Within EV93, KHI2 (I4/mcm) is found to have an orientationally averaged electronic relative permittivity εr,∞ of 3.323, a directionally averaged long-wavelength refractive index of 1.823 and a ne − no of -0.290.

Within DFT (PBEsol), LiAg2NbSeS3 (Cm) is found to have an orientationally averaged electronic relative permittivity εr,∞ of 4.656 and a directionally averaged long-wavelength refractive index of 2.158.

Within DFT (PBEsol), LiNbO3-type ZnSnO3 (R3c, #161) (+4.5% [1-100] uniaxial strain) (remark: doubtful) is found to have an orientationally averaged electronic relative permittivity εr,∞ of 5.116 and a directionally averaged long-wavelength refractive index of 2.262.

orthorhombic MgCd4TeS4 (Imm2, #44) was studied in r2SCAN meta-GGA (remark: doubtful), where its orientationally averaged electronic relative permittivity εr,∞ equals 5.469 and its directionally averaged long-wavelength refractive index equals 2.339.

BaO (P63mc) was studied in EV93, where its orientationally averaged electronic relative permittivity εr,∞ equals 3.685, its directionally averaged long-wavelength refractive index equals 1.919 and its ne − no equals 0.022. Measurements on BaO (Fm-3m) find an electronic permittivity of 3.83 and a refractive index of 1.98 (at 589.3 nm, 293 K).

AgAuBi2O4 (C2/m) was studied in DFT (PBEsol), where its orientationally averaged electronic relative permittivity εr,∞ equals 6.912 and its directionally averaged long-wavelength refractive index equals 2.629.

rhombohedral Rb3NbSe3Te (R3m, #160) was studied in r2SCAN+D3(BJ), where its orientationally averaged electronic relative permittivity εr,∞ equals 4.271, its directionally averaged long-wavelength refractive index equals 2.067 and its ne − no equals -0.002.

Within DFT (PBEsol), LuSc3O6 (R3) is found to have an orientationally averaged electronic relative permittivity εr,∞ of 4.708, a directionally averaged long-wavelength refractive index of 2.170 and a ne − no of -0.077.

YHf2TaO8 (I-4m2) (on the lattice of YGe2TaO8) was studied in GAM, where its orientationally averaged electronic relative permittivity εr,∞ equals 4.673, its directionally averaged long-wavelength refractive index equals 2.162 and its ne − no equals 0.106.

tetragonal BeAg2TiSe4 (I-4, #82) was studied in HLE16, where its orientationally averaged electronic relative permittivity εr,∞ equals 7.369 and its directionally averaged long-wavelength refractive index equals 2.715.

Mg4SeTe3 (I-42m) (+1.6% biaxial strain in the (001) plane, other dimensions held) was studied in r2SCAN+D4, where its orientationally averaged electronic relative permittivity εr,∞ equals 4.816, its directionally averaged long-wavelength refractive index equals 2.195 and its ne − no equals -0.003.

orthorhombic RbH2I (Pmmn, #59) was studied in DFT (PBEsol), where its orientationally averaged electronic relative permittivity εr,∞ equals 2.396 and its directionally averaged long-wavelength refractive index equals 1.548.

Within DFT (PBEsol), monoclinic InAl3P2Sb2 (C2, #5) (remark: doubtful) is found to have an orientationally averaged electronic relative permittivity εr,∞ of 11.28 and a directionally averaged long-wavelength refractive index of 3.359.

trigonal Be2HgZnS4 (P3m1, #156) was studied in DFT (PBEsol) (remark: doubtful), where its orientationally averaged electronic relative permittivity εr,∞ equals 6.645 and its directionally averaged long-wavelength refractive index equals 2.578.

rhombohedral CsIF6 (R-3, #148) was studied in PBEsol+D3(BJ), where its orientationally averaged electronic relative permittivity εr,∞ equals 2.402, its directionally averaged long-wavelength refractive index equals 1.550 and its ne − no equals 0.023.

tetragonal Mg3Zn2Te5 (I-4m2, #119) was studied in r2SCAN+D3(BJ), where its orientationally averaged electronic relative permittivity εr,∞ equals 5.971, its directionally averaged long-wavelength refractive index equals 2.444 and its ne − no equals -0.037.

Within DFT (PBEsol), trigonal KSrBiI6 (P312, #149) (with the lattice vectors of KCaBiI6) is found to have an orientationally averaged electronic relative permittivity εr,∞ of 4.220, a directionally averaged long-wavelength refractive index of 2.054 and a ne − no of -0.063.

Within r2SCAN meta-GGA, hexagonal LiIBr2 (P63/mmc, #194) (+2% [1-100] uniaxial strain, lateral dimensions fixed) (remark: doubtful) is found to have an orientationally averaged electronic relative permittivity εr,∞ of 4.358 and a directionally averaged long-wavelength refractive index of 2.088.

Within DFT (PBEsol), monoclinic SrMg4S5 (C2/m, #12) is found to have an orientationally averaged electronic relative permittivity εr,∞ of 5.554 and a directionally averaged long-wavelength refractive index of 2.357.

monoclinic InSbF6 (C2/m, #12) (+0.75% shear deformation between [100] and [010]) was studied in r2SCAN+D3(BJ)-ATM, where its orientationally averaged electronic relative permittivity εr,∞ equals 2.594 and its directionally averaged long-wavelength refractive index equals 1.611.

monoclinic LuGa3SiGe3O14 (C2/m, #12) was studied in r2SCAN meta-GGA, where its orientationally averaged electronic relative permittivity εr,∞ equals 4.252 and its directionally averaged long-wavelength refractive index equals 2.062.

orthorhombic CsKAuBi (Ama2, #40) was studied in DFT (PBEsol) (remark: doubtful), where its orientationally averaged electronic relative permittivity εr,∞ equals 8.744 and its directionally averaged long-wavelength refractive index equals 2.957.

Lu2BiSbO8 (C2) was studied in DFT (PBEsol) (remark: doubtful), where its orientationally averaged electronic relative permittivity εr,∞ equals 5.795 and its directionally averaged long-wavelength refractive index equals 2.407.

Within GAM, tetragonal Be2CuInTe4 (I-42m, #121) (with the lattice vectors of Be2CuGaTe4) is found to have an orientationally averaged electronic relative permittivity εr,∞ of 9.241 and a directionally averaged long-wavelength refractive index of 3.040.

Within DFT (PBEsol), BeHgZnS3 (Imm2) (+1.5% biaxial strain in the (100) plane) (remark: doubtful) is found to have an orientationally averaged electronic relative permittivity εr,∞ of 7.134 and a directionally averaged long-wavelength refractive index of 2.671.

Within r2SCAN meta-GGA, monoclinic FrInS2 (C2/c, #15) is found to have an orientationally averaged electronic relative permittivity εr,∞ of 3.661 and a directionally averaged long-wavelength refractive index of 1.913.

Within r2SCAN+D3(BJ), orthorhombic FrAgS (Cmcm, #63) is found to have an orientationally averaged electronic relative permittivity εr,∞ of 4.139 and a directionally averaged long-wavelength refractive index of 2.034.

trigonal MgCd2ZnSe4 (P3m1, #156) was studied in DFT (PBEsol) (remark: doubtful), where its orientationally averaged electronic relative permittivity εr,∞ equals 6.815, its mean phonon thermal conductivity κph at a temperature of 300 K equals 4.744 W m-1 K-1, its κL (⊥ c, 300 K) equals 5.176 W m-1 K-1, its c-axis phonon thermal conductivity κph at T = 300 K equals 3.880 W m-1 K-1, its lattice thermal conductivity (κxx + κyy + κzz)/3 at 300 K with one isotope per element equals 4.864 W m-1 K-1 and its directionally averaged long-wavelength refractive index equals 2.611.

Within DFT (PBEsol), tetragonal K2SrSnTe4 (I-42m, #121) (+1.5% [100] uniaxial strain) (remark: doubtful) is found to have an orientationally averaged electronic relative permittivity εr,∞ of 7.283 and a directionally averaged long-wavelength refractive index of 2.699.

tetragonal Cs2TaOI4Br (I4mm, #107) was studied in DFT-LDA (remark: doubtful), where its orientationally averaged electronic relative permittivity εr,∞ equals 4.040 and its directionally averaged long-wavelength refractive index equals 2.010.

Within DFT (PBEsol), monoclinic CuAgSiSe3 (P21, #4) (remark: doubtful) is found to have an orientationally averaged electronic relative permittivity εr,∞ of 10.99 and a directionally averaged long-wavelength refractive index of 3.315.

orthorhombic Zn5SeTe4 (Imm2, #44) was studied in DFT (PBEsol) (remark: doubtful), where its orientationally averaged electronic relative permittivity εr,∞ equals 8.861, its mean phonon thermal conductivity κph at a temperature of 300 K equals 10.77 W m-1 K-1, its lattice thermal conductivity (κxx + κyy + κzz)/3 at 300 K with one isotope per element equals 11.07 W m-1 K-1 and its directionally averaged long-wavelength refractive index equals 2.977.